DFT results

Li3AsO4 [I-42m, tetragonal] by DFT-PBEsol (remark: doubtful) => hole conductivity effective mass (directional harmonic mean) 7.040 m_0
SiH3I [Cmc21], at 4 GPa by rVV10 => lowest zone-center optical phonon frequency (negative if imaginary) 15.33 cm-1
SrCsH2F [P4/mmm, tetragonal], at p = 1 GPa by DFT (r2SCAN) => static k value 13.1
Ga2Te5 [I4/m], +2.25% uniaxial strain along [100] by DFT (r2SCAN) (remark: without LO-TO splitting) => ω_max(Γ) 233 cm-1
Al4YMg [Immm, orthorhombic] by HSEsol+SOC => average DOS within approximately ±0.2 eV of the Fermi level 0.322 states/eV per atom
AlAuS2 [Pccm, orthorhombic] by rev-vdW-DF2 => mean atomic volume 22.1 Å3/atom
MoFeIr2 [I-4m2] by DFT-PBEsol (remark: without LO-TO splitting) => ω_max(Γ) 206 cm-1
ZrLiNaSe3 [C2/m, monoclinic], biaxial ε∥ = +1.6%, (001) plane by DD-RSH-CAM => theoretical band gap 2.38 eV
CuIrHf [Cmcm, orthorhombic] by hybrid DFT (HSE06) => formation energy from the elements -0.69 eV/atom
MoPt2 [Immm] by DFT (r2SCAN) => mean atomic volume 15.1 Å3/atom [measured: volume = 15.06 Å³/atom (diffraction)]
NiCo3 [Pm-3m, cubic], at p = 6 GPa by revTPSS => average DOS within approximately ±0.2 eV of the Fermi level 0.992 states/eV per atom, spin polarization P close to the Fermi level -70.67 %, maximum local spin moment 1.668 μB
Cu3Ge [P6_3/mmc, hexagonal] by rVV10 (remark: doubtful: it includes the strain energy of another functional's geometry) => formation energy from the elements 0.06 eV/atom